Calculations on W3MoS2Se6 (Pm) with PBE+D3(BJ) yield an a-axis lattice constant of 5.621 Å, a b-axis length of 3.249 Å, a c lattice constant of 12.65 Å, a theoretical density of 8.518 g/cm^3, an average nearest-neighbor distance of 2.468 Å and an interaxial angle β in the conventional cell of 90.01 °.

Calculations on PbSiS4 (I-4, #82) with DFT-PBEsol (remark: without LO-TO splitting) yield a highest phonon wavenumber at q = 0 (without LO–TO splitting) of 527 cm^-1.

With hybrid DFT (HSE06), we obtain for a free-standing 2D crystal of CuNi<sub>2</sub>I<sub>6</sub> (remark: doubtful: the k-mesh, or the interpolation on it, may be too coarse) a calculated bandgap of 0.0 eV.

Calculations on rhombohedral Ti<sub>3</sub>V<sub>2</sub>CN<sub>4</sub> (R-3m) (-1.2% uniaxial strain along [11-20]) with DFT (LDA) yield a V/N of 9 A^3/atom.

Calculations on PbZnTe2 (P3m1) with PBE+D3 yield a harmonic average of the effective mass of holes over crystal directions of 0.341 m0.

Calculations on hexagonal bismuth tellurium chloride (P6<sub>3</sub>mc) (+1.6% biaxial strain in the (0001) plane) with r2SCAN+D3(BJ) yield a V/N of 33 A^3/atom.

With PBE+U, we obtain for Eu2Cu6P5 (I4/mmm) an a-axis lattice constant of 4.077 Å and a c lattice constant of 24.80 Å. In the lab, it shows a = 4.074, c = 24.613 Å (293 K, diffraction).

With DFT (r2SCAN), we obtain for orthorhombic Re<sub>3</sub>Al (Cmcm) a theoretical density of 16.57 g/cm^3, an average nearest-neighbor distance of 2.613 Å, an a-axis lattice constant of 2.817 Å, a b-axis length of 11.00 Å, a c lattice constant of 7.577 Å and a mean distance d<sub>avg</sub> of the 6 nearest atoms from the Al site of 2.623 Å.